DFT results

With PBE+D3, we obtain for iron trigallide in P4₂/mnm, #136 a formation energy of -0.3 eV per atom. Measurements on FeGa3 (P42/mnm) find a formation enthalpy of -99.2 kJ/mol (powder, 298 K, direct synthesis calorimetry).
With optB86b-vdW, we obtain for alpha-Al2O3 in R-3c a calculated least direct gap of 6.11 eV. As measured, it has a band gap of 8.7 eV (α, single crystal).
With hybrid DFT (HSE06), we obtain for zinc blende boron antimonide a calculated band gap of 1.2 eV.
With DFT (r2SCAN), we obtain for CsOH in Cmc21 a calculated least direct gap of 4.55 eV.
With revPBE, we obtain for Mg₃N₄SiSr in I4₁/a, #88 a formation energy of -0.8 eV per atom.
Calculations on aluminum in Fm-3m, #225 with LAK yield a longitudinal speed of sound of 7.52 km/s, a transverse speed of sound of 4.08 km/s and a Debye temperature of 540 K. Experimentally, it has a longitudinal speed of sound of 6.3 km/s (mean value), a transverse speed of sound of 3.04 km/s (polycrystal, 295 K) and a Debye temperature of 426 K (calorimetric).
With r²SCANh, we obtain for NaSb in P2₁/c, #14 (on the r2SCAN+rVV10 structure) a calculated least direct gap of 1.28 eV. Measurements on it find a band gap of 0.8 eV (monoclinic, approximate).
With DFT (r2SCAN), we obtain for GdAs in Fm-3m a formation energy of -1.7 eV per atom. As measured, it has a formation enthalpy of -74.4 kcal/mol (NaCl structure).
Calculations on cubic perovskite thallium manganese chloride in Pm-3m, #221 with r²SCAN0 yield a spin moment of Mn of 4.50 μB. Experiment gives TlMnCl3 (phase not stated) an ordered moment of 4.7 μB (for Mn, 77 K).
Calculations on fluorite-type AuGa₂ with optB88-vdW yield a bulk modulus of 63 GPa.
With RPBE, we obtain for Al₃CeNi₂ in P6/mmm, #191 a longitudinal speed of sound of 5.92 km/s, a transverse speed of sound of 3.50 km/s and a Debye temperature of 451 K.
With DFT (r2SCAN), we obtain for iridium diselenide in Pnma, #62 a formation energy of -0.4 eV per atom.